Formula  Space group  System  Theory  Volume [Å³/atom]  lab value
zinc-blende AsGa  F-43m  under an applied pressure of 6 GPa  DFT (r2SCAN)  21.2  AsGa (F-43m) at ambient pressure: volume = 22.59 Å³/atom (diffraction)
CHfN2Ti2  P-3m1  -  DFT-PBE  10.6  -
ε-H2Ti  I4/mmm  under an applied pressure of 7.5 GPa  DFT (r2SCAN)  6.8  H2Ti (I4/mmm) at ambient pressure: volume = 7.25 Å³/atom (diffraction)
CdSe  Cmc21  -  DFT (LDA)  27.0  CdSe (P63mc): volume = 28.05 Å³/atom (diffraction)
YPtSb  F-43m  at 1.5 GPa  DFT-PBEsol  22.9  YPtSb (F-43m) at ambient pressure: volume = 23.05 Å³/atom (diffraction)
marcasite-type FeSe2  -  -  WC  16.0  volume = 16.61 Å³/atom (diffraction)
CdMgSSe  P3m1  -  MACE-MPA-0+D3(BJ) (machine-learned potential)  25.7  -
C2GeSi  R3m  -  DFT-PBE  11.9  -
Nb  Im-3m  -1.5% biaxial strain in the (001) plane  EAM (force field)  17.9  unstrained Nb (Im-3m): volume = 17.98 Å³/atom (diffraction)
Mo  Im-3m  under an applied pressure of 10 GPa  vdW-DF-C09  15.0  Mo (Im-3m) at ambient pressure: volume = 15.59 Å³/atom (diffraction)
Al2CNTi4  P-3m1  -  DFT (r2SCAN)  13.5  -
half-Heusler AuScSn  F-43m  under an applied pressure of 1 GPa  PET-OMat-S (machine-learned potential)  22.7  AuScSn (F-43m) at ambient pressure: volume = 22.04 Å³/atom (diffraction)
rock-salt BaS  -  -  DFT-PBEsol  31.7  volume = 32.58 Å³/atom (diffraction)
gamma-AlTi  P4/mmm  under an applied pressure of 8 GPa  DFT-PBEsol  14.9  -
hcp Zn  P63/mmc  -  PET-OMAD-S (machine-learned potential)  14.2  volume = 15.21 Å³/atom (diffraction)
zinc-blende SZn  -  +2% isotropic strain within the (001) plane  PET-OMAD-S (machine-learned potential)  19.5  unstrained SZn (F-43m): volume = 19.78 Å³/atom (diffraction)